{"compound": "rhombohedral ordered AlP0.5Sb0.5", "space_group": "R3m", "system": "at 8 GPa", "method": "r2SCAN", "remark": "without LO-TO splitting", "ω_max(Γ) [cm-1]": 472}
{"compound": "full-Heusler MnNi2Ge", "method": "PET-OMat-S (machine-learned potential)", "remark": "without LO-TO splitting", "ω_max(Γ) [cm-1]": 241}
{"compound": "cubic Rh2Ca", "space_group": "Fd-3m", "system": "at 10 GPa", "method": "PBE", "remark": "without LO-TO splitting", "ω_max(Γ) [cm-1]": 297}
{"compound": "monoclinic InAgCl4", "space_group": "C2/m", "system": "+0.75% biaxial strain in the (100) plane", "method": "PET-OMAD-S+D3(BJ) (machine-learned potential)", "remark": "without LO-TO splitting", "ω_max(Γ) [cm-1]": 293}
{"compound": "cubic TiN", "space_group": "Fm-3m", "system": "on the lattice of ZrN", "method": "PBEsol", "remark": "without LO-TO splitting", "ω_max(Γ) [cm-1]": 269}
{"compound": "α-SnTe", "experiment": "SnTe (rock salt, Fm-3m): zone-centre TO phonon 3.2 meV, or 25.8 cm⁻¹ (4 K)", "method": "PET-OMAD-S (machine-learned potential)", "remark": "without LO-TO splitting", "ω_max(Γ) [cm-1]": 31}
{"compound": "trigonal ordered Sn0.5Si0.5O2", "space_group": "P321", "method": "rigid-ion Morse (force field)", "remark": "without LO-TO splitting", "ω_max(Γ) [cm-1]": 1046}
{"compound": "SnGe7", "space_group": "Pmm2", "experiment": "Ge0.875Sn0.125 (alloy, diamond cubic, biaxially strained, Fd-3m): highest zone-centre phonon 291.1 cm⁻¹ (film, 300 K, Raman spectroscopy)", "method": "PBE", "remark": "without LO-TO splitting", "ω_max(Γ) [cm-1]": 262}
{"compound": "TiS2", "system": "ultrathin sheet", "method": "PBEsol", "remark": "without LO-TO splitting", "ω_max(Γ) [cm-1]": 388}
{"compound": "hexagonal MoHfN2", "space_group": "P-6m2", "method": "PET-MAD-S 1.6 (machine-learned potential)", "remark": "without LO-TO splitting", "ω_max(Γ) [cm-1]": 651}
{"compound": "orthorhombic Ti3PtSi4", "space_group": "Amm2", "method": "MACE-MPA-0 (machine-learned potential)", "remark": "without LO-TO splitting", "ω_max(Γ) [cm-1]": 297}
{"compound": "cubic PbAu2", "space_group": "Fd-3m", "system": "-2% biaxial strain in the (001) plane", "method": "EAM (force field)", "remark": "without LO-TO splitting", "ω_max(Γ) [cm-1]": 133}
{"compound": "trigonal Te", "space_group": "P3221", "experiment": "highest zone-centre phonon 141 cm⁻¹ (Raman at room temperature)", "method": "rVV10", "remark": "without LO-TO splitting", "ω_max(Γ) [cm-1]": 123}
{"compound": "orthorhombic HfNbO4", "space_group": "Cmmm", "method": "MACE-MPA-0 (machine-learned potential)", "remark": "without LO-TO splitting", "ω_max(Γ) [cm-1]": 637}
{"compound": "wurtzite LiF", "space_group": "P63mc", "system": "+1% biaxial strain in the (0001) plane", "experiment": "unstrained LiF (Fm-3m): highest zone-centre phonon 305.2 cm⁻¹", "method": "PBEsol", "remark": "without LO-TO splitting", "ω_max(Γ) [cm-1]": 517}
{"compound": "rhombohedral Sb", "system": "at 0.5 GPa", "experiment": "Sb (R-3m) at ambient pressure: highest zone-centre phonon 150.8 cm⁻¹ (single crystal, 290 K, femtosecond pump-probe reflectivity)", "method": "PBE", "remark": "without LO-TO splitting", "ω_max(Γ) [cm-1]": 142}
{"compound": "orthorhombic ordered AlP0.75As0.25", "space_group": "Amm2", "method": "PET-OMAD-S (machine-learned potential)", "remark": "without LO-TO splitting", "ω_max(Γ) [cm-1]": 422}
{"compound": "trigonal ordered Hg0.5Zn0.5Te", "space_group": "P3m1", "system": "+1% uniaxial strain along [0001]", "method": "PET-OMat-S (machine-learned potential)", "remark": "without LO-TO splitting", "ω_max(Γ) [cm-1]": 160}
{"compound": "CuAu-ordered In0.5Ga0.5Sb", "space_group": "P-4m2", "method": "CHGNet 0.3.0 (machine-learned potential)", "remark": "without LO-TO splitting", "ω_max(Γ) [cm-1]": 136}
{"compound": "B3 BeSe", "experiment": "BeSe (F-43m): highest zone-centre phonon 501 cm⁻¹ (film, Raman scattering)", "method": "GFN1-xTB (tight binding)", "remark": "without LO-TO splitting", "ω_max(Γ) [cm-1]": 553}
{"compound": "orthorhombic ordered Al0.5Ga0.5P0.5As0.5", "space_group": "Pmc21", "system": "at 2 GPa", "method": "PBEsol", "remark": "without LO-TO splitting", "ω_max(Γ) [cm-1]": 445}
{"compound": "hexagonal ordered Na0.5Li0.5S", "space_group": "P63/mmc", "method": "WC", "remark": "without LO-TO splitting", "ω_max(Γ) [cm-1]": 464}
{"compound": "hexagonal GaMg6Sb", "space_group": "P-6m2", "method": "PET-OMAD-S (machine-learned potential)", "remark": "without LO-TO splitting", "ω_max(Γ) [cm-1]": 267}
{"compound": "orthorhombic MoTi", "space_group": "Cmmm", "method": "EAM (force field)", "remark": "doubtful: it relaxed to a cell whose proportions differ from the given one's by over 8%; without LO-TO splitting", "ω_max(Γ) [cm-1]": 294}
{"compound": "tetragonal NbSnSr2O6", "space_group": "P4/mmm", "method": "SevenNet-l3i5 (machine-learned potential)", "remark": "without LO-TO splitting", "ω_max(Γ) [cm-1]": 662}
{"compound": "Ge5Si", "space_group": "P-62m", "method": "PBE", "remark": "without LO-TO splitting", "ω_max(Γ) [cm-1]": 435}
{"compound": "tetragonal ordered Mg0.5Cd0.25Zn0.25O", "space_group": "P4mm", "system": "+0.8% uniaxial strain along [110]", "method": "PBEsol", "remark": "without LO-TO splitting", "ω_max(Γ) [cm-1]": 567}
{"compound": "trigonal ordered ZnS0.25Se0.5Te0.25", "space_group": "P3m1", "method": "LDA", "remark": "without LO-TO splitting", "ω_max(Γ) [cm-1]": 334}
{"compound": "cubic TiBaO3", "space_group": "Pm-3m", "experiment": "TiBaO3 (P4mm): highest zone-centre phonon 519 cm⁻¹ (polycrystal, Raman)", "method": "PBEsol", "remark": "without LO-TO splitting", "ω_max(Γ) [cm-1]": 468}
{"compound": "trigonal ordered Cd0.5Hg0.5BeS2", "space_group": "P3m1", "method": "MACE-MPA-0 (machine-learned potential)", "remark": "without LO-TO splitting", "ω_max(Γ) [cm-1]": 587}
{"compound": "tetragonal ZnLiPS4", "space_group": "I-4", "system": "at 0.5 GPa", "method": "PET-OMat-S (machine-learned potential)", "remark": "without LO-TO splitting", "ω_max(Γ) [cm-1]": 529}
{"compound": "trigonal HgCdZnSe3", "space_group": "P3m1", "method": "PET-OMat-S (machine-learned potential)", "remark": "without LO-TO splitting", "ω_max(Γ) [cm-1]": 203}